DFT results

At the r2SCAN level, a He interstitial (Heᵢ) in Al₃C₃Y [P3̄1m] shows a M_tot(host cell + one He atom) − M_tot(host cell) of 0.00 μB. At the HSEsol level, As₆Sn₂Sr₃Th₂ [P3̄m1] shows a calculated energy band gap of 0.0 eV. According to r2SCAN, Ba2Nb4O7 [P4/mmm] has a γ (most stable face and termination) of 0.73 J/m2. At the r2SCAN level, the (0 0 1) surface of MoTaW₂ [Pmma] shows a work function of 4.6 eV. According to r2SCAN, GdGe₃₉SbSe₃₁Te₈ [P1] (remark: the magnetic order is undecided) has a maximum atomic magnetic moment μ_max of 7.00 μB. According to r2SCAN, the (0001) surface of CdO₃Po [R3̄] has an E_surf of 0.5 J/m2. At the r2SCAN level, rhombohedral perovskite lanthanum aluminium oxide shows a B_0 of 201 GPa. In experiments on it, the bulk modulus is 195.8 GPa (average of Carpenter et al.'s measured elastic constants). At the r2SCAN level, B₁₈Ti₈V [R3̄m] shows a ρ_calc of 4.59 g/cm^3, a decomposition energy ΔE_d (compound minus competing phases) of 3 meV atom⁻¹, a cohesive energy (E_coh) of 6.76 eV/atom and a total density of states (TDOS) at E_F of 0.19 per eV per atom.